Calculated properties

diamond cubic Sn, uniaxial strain ∥ [111]: -1.5%; r2SCAN; density of electronic states g(E) within roughly 0.2 eV on either side of the Fermi level: 0.026 states/eV per atom
In5AlAs2Sb4 (P3m1); PET-OMAD-S (machine-learned potential); bulk modulus K: 46 GPa
BiPd (P63/mmc), uniaxial strain ∥ [1-100]: +0.8%; PBEsol; average volume per atom: 22 A^3/atom [experiment: unstrained BiPd (P63/mmc): volume = 22.04 Å³/atom (diffraction)]
HfGeZrTiO8 (I-4), +0.8% biaxial strain parallel to (001); PBEsol; reciprocal of the direction-averaged inverse hole effective mass: 2.100 mₑ; E_strain: 1.790 meV per atom; average in-plane stress (σ_xx + σ_yy)/2 (tensile > 0): 3.779 GPa
Au4PbSnP4 (Amm2), at 1 GPa; PBE; DOS at the Fermi level: 0.345 states/eV per atom
HfZrS4, two-dimensional crystal, uniaxially strained in-plane by +3%, normal to a shortest lattice vector, remaining dimensions unchanged; PBE+SOC; theoretical smallest valence-to-conduction band gap at the same k-point: 1.239 eV
hcp Al (P63/mmc); PET-OMat-S (machine-learned potential); ΔE vs. FCC: 31.84 meV per atom
CrNbO4 (Cmmm), +2.25% uniaxial strain along [010]; revPBE; density of electronic states g(E) within roughly 0.2 eV on either side of the Fermi level: 0.160 states/eV per atom; spin polarisation in the vicinity of the Fermi level: 95.16 %; maximum spin magnetic moment on a single atom: 2.788 μ_B